Simulation summary

According to DFT (PBEsol), HfTiTa2N4 (Pmm2) ((2,2) superlattice) (remark: doubtful: it includes the strain energy of another functional's geometry) has an E_form of -1.54 eV atom⁻¹.
According to PET-OMat-S (machine-learned potential), HfSi2C3 (P63mc) has an E_form of -0.07 eV atom⁻¹.
At the DFT (PBEsol) level, Al2SbAs (P-4m2) (3 + 3 superlattice) shows an E_form of -0.24 eV atom⁻¹.
At the PBE+D3(BJ) level, a 2D form of Ta2SiS2 shows an E_form of -0.59 eV atom⁻¹.
According to DFT (PBE), iron monoboride (Cmcm) has an E_form of -0.38 eV atom⁻¹. Measurements on FeB (Pnma) find a formation enthalpy of -71.2 kJ/mol, or -0.369 eV/atom (powder, 298 K).
At the PET-MAD-S 1.6 (machine-learned potential) level, Ge4S2TeSe (Pm) ((2,2) superlattice) (remark: doubtful: it relaxed to a cell whose proportions differ from the given one's by over 8%) shows an E_form of -0.13 eV atom⁻¹.
At the rev-vdW-DF2 level, TiMo2RuC2 (Imm2) (remark: doubtful: it includes the strain energy of another functional's geometry) shows an E_form of -0.21 eV atom⁻¹.
According to SCAN, SnPbSi2CGe3 (Pm) ((2,2) superlattice) has an E_form of 0.32 eV atom⁻¹.
At the PET-OMAD-S (machine-learned potential) level, Sn2Pb2S2SeTe (Pm) (4 + 4 superlattice) shows an E_form of -0.42 eV atom⁻¹.
According to DFT (PBE), LaScLu2O6 (P3m1) ((1,1) superlattice) has an E_form of -3.45 eV atom⁻¹.
According to PBE+D3(BJ), InBNSb (R3m) (remark: doubtful: it includes the strain energy of another functional's geometry) has an E_form of 0.10 eV atom⁻¹.
According to rev-vdW-DF2, a 2D form of bismuth trisulfide has an E_form of -0.42 eV atom⁻¹.
According to rev-vdW-DF2, Be4IBr6Cl (Pm) (1 + 1 superlattice) has an E_form of -1.24 eV atom⁻¹.
According to PBE+D3(BJ), HfZrSSeTe2 (P3m1) ((2,2) superlattice) has an E_form of -1.17 eV atom⁻¹.
At the DFT (PBE) level, In2Ga2P2SbAs (P3m1) (1 + 1 superlattice) shows an E_form of -0.20 eV atom⁻¹.
At the r2SCAN meta-GGA level, Al3PSb2 (Imm2) shows an E_form of -0.38 eV atom⁻¹.
According to DFT (PBE), Zn4S2TeSe (P-4m2) (1 + 1 superlattice) (remark: doubtful: it includes the strain energy of another functional's geometry) has an E_form of -0.69 eV atom⁻¹.
According to DFT (PBEsol), Ni2AgCuSn4 (P2/m) has an E_form of -0.16 eV atom⁻¹.
At the r2SCAN meta-GGA level, CdHgAs4 (F222) ((1,1) superlattice) shows an E_form of -0.06 eV atom⁻¹.
According to MS2, Al2GaP2As (Imm2) has an E_form of -0.61 eV atom⁻¹.
According to SevenNet-l3i5 (machine-learned potential), CeLaTa2SeS (P4mm) ((1,1) superlattice) has an E_form of -0.71 eV atom⁻¹.
According to PET-OMat-S (machine-learned potential), Cs2SnPbCl6 (P4/mmm) ((1,1) superlattice) has an E_form of -1.66 eV atom⁻¹.
According to LAK, CsLuSe2 (R-3m) has an E_form of -1.89 eV atom⁻¹.
At the DFT (PBEsol) level, Cd2AsH (P4/mmm) shows an E_form of 0.19 eV atom⁻¹.
According to r2SCAN meta-GGA, PdPtCd4Zn2 (Pmm2) ((2,2) superlattice) has an E_form of -0.22 eV atom⁻¹.
At the DFT (PBEsol) level, InBAl2Sb2As2 (Pmm2) shows an E_form of 0.04 eV atom⁻¹.
According to WC, InGaNAs (P3m1) has an E_form of -0.19 eV atom⁻¹.
At the PET-OMAD-S (machine-learned potential) level, InGaSbAs (R3m) shows an E_form of -0.17 eV atom⁻¹.
According to DFT (PBE), Ga2AlInSb4 (Pmm2) ((1,1) superlattice) has an E_form of -0.14 eV atom⁻¹.
At the DFT (PBEsol) level, TaNb3BiAsP2 (Pmm2) ((1,1) superlattice) shows an E_form of -0.56 eV atom⁻¹.
According to rVV10, a 2D form of ScGe2SbS5 has an E_form of -0.79 eV atom⁻¹.
According to revPBE, MgCdSeS (Pc) ((2,2) superlattice) has an E_form of -1.02 eV atom⁻¹.